First-principles data

- ordered Hf0.25Zr0.75N (P-6m2): PBEsol N(E) within ~0.4 eV of E_F 0.261 states/eV per atom
- intermetallic Co4Pt3Ni (Immm): EAM (force field) Hill shear modulus 57.43 GPa, E_VRH 157.8 GPa, Hill-averaged Poisson ratio 0.374, longitudinal wave speed c_L in a polycrystal 4.389 km s⁻¹, v_t (polycrystal) 1.967 km s⁻¹, θ_D from the mean sound velocity 286.2 K
- zirconium oxide (Zr2O), (010)-oriented film, thickness ~8 Å, Sn replacing the outermost Zr atoms: HSE06 calculated bandgap energy 0.00 eV
- Ag6SiSO8 (I41/amd), Na_Ag (5-fold site), sublattice concentration 1/12: N12 (remark: doubtful: it includes the strain energy of another functional's geometry) energy of substitution -2.54 eV
- intermetallic Pd7Ag6 (R-3m): PET-MAD-S 1.6 (machine-learned potential) heat of formation 0.03 eV atom⁻¹
- InGaS2 (P21/m): PET-OMat-S (machine-learned potential) heat of formation -0.51 eV atom⁻¹
- BeGeAs2 (I-42d), (110) surface, 15.3 Å film: LDA ionisation energy 5.16 eV
- G-phase MnAl12, Sn_Al, sublattice concentration 1/24: HSE06 (remark: doubtful: it includes the strain energy of another functional's geometry) energy of substitution 0.83 eV
- zirconium ruthenium nitride (Zr4RuN2) (Cmcm), Sc_Zr (next to 2 N and 2 Ru), sublattice concentration 1/16: r2SCAN lattice constant a 3.294 Å, b 11.15 Å, cell length c 11.83 Å, ⟨d_NN⟩ (dopant site, 4-fold coordination) 2.506 Å, volumetric strain based on volume per atom -0.131 %
- ordered Hf0.5Zr0.5Zn (P4/mmm): r2SCAN lattice constant a 3.298 Å, cell length c 6.611 Å
- cesium vanadium chloride (CsVCl6) (C2/m), (010) surface plane, film 6.9 angstroms in thickness: HSE03 ionisation energy 7.75 eV
- Ga2Al2NP3 (R3m), (11-20) surface plane, film 7.3 angstroms in thickness: r2SCAN electron affinity χ 3.81 eV
- ordered Ge0.25Si0.75 (P3m1): r2SCAN lattice constant a 3.868 Å, cell length c 12.78 Å
- Rb2HgO2 (I4/mmm), Li substituting for Hg, 1 in 9: PBEsol+D3(BJ) net spin magnetic moment per cell 1 μ_B, maximum local spin moment 0.392 μ_B
- 2H-tin disulfide (P-3m1), 2D sheet, 5-layer: HSE06@PBE calculated bandgap energy 2.35 eV [experiment: SnS2 (P-3m1): band gap 2.27 eV (monolayer)]
- intermetallic TiCoAl4, (010)-oriented film, around 10 Å in thickness, indices relative to the ordered structure's axes, outermost Al exchanged for Si: r2SCAN N(E) within ~0.2 eV of E_F 0.592 states/eV per atom
- NaLi2AsO4 (Pmn21), Pt substituting for Li, 12.5% Pt: PBEsol (remark: doubtful) calculated widest band gap in the vicinity of the Fermi level 1.231 eV
- magnesium zirconium nitride (MgZrN2) (Pnma), Cu_Mg, sublattice concentration 1/8: r2SCAN net spin magnetic moment per cell 1 μ_B, maximum local spin moment 0.485 μ_B
- lanthanum platinum germanide (LaPtGe3) (P2/m), (100) surface plane, film 4.2 angstroms in thickness: HSE06 calculated bandgap energy 0.00 eV
- intermetallic Fe2Pt3Al (Cmmm), (010) surface plane, film 17.5 angstroms in thickness: HISS magnetization M 1.20 Bohr magnetons per atom
- lanthanum yttrium lutetium oxide (LaY2LuO6) (R3), Al_Y (site 1 of 2), sublattice concentration 1/6: HSE06 calculated widest band gap in the vicinity of the Fermi level 5.537 eV, calculated energy of the lowest unoccupied state relative to the highest occupied state 5.537 eV
- intermetallic RuAl2 (I4/mmm), (001) surface plane, film 16.8 angstroms in thickness: mTASK calculated bandgap energy 0.00 eV [experiment: bulk RuAl2 (Fddd): band gap 0.3 eV (polycrystal, 95% dense, Arrhenius fit of resistivity above 500 K)]
- triclinic CuWO4 (P-1), (100) surface, 13.9 Å film: r2SCAN (remark: not the ground state) specific surface energy 3.00 J/m^2
- intermetallic Ta5Pd (P4/mmm): EAM (force field) elastic constant C44 82.80 GPa, Hill-averaged Poisson ratio 0.353, longitudinal wave speed c_L in a polycrystal 4.165 km s⁻¹, v_t (polycrystal) 1.984 km s⁻¹, θ_D from the mean sound velocity 254.0 K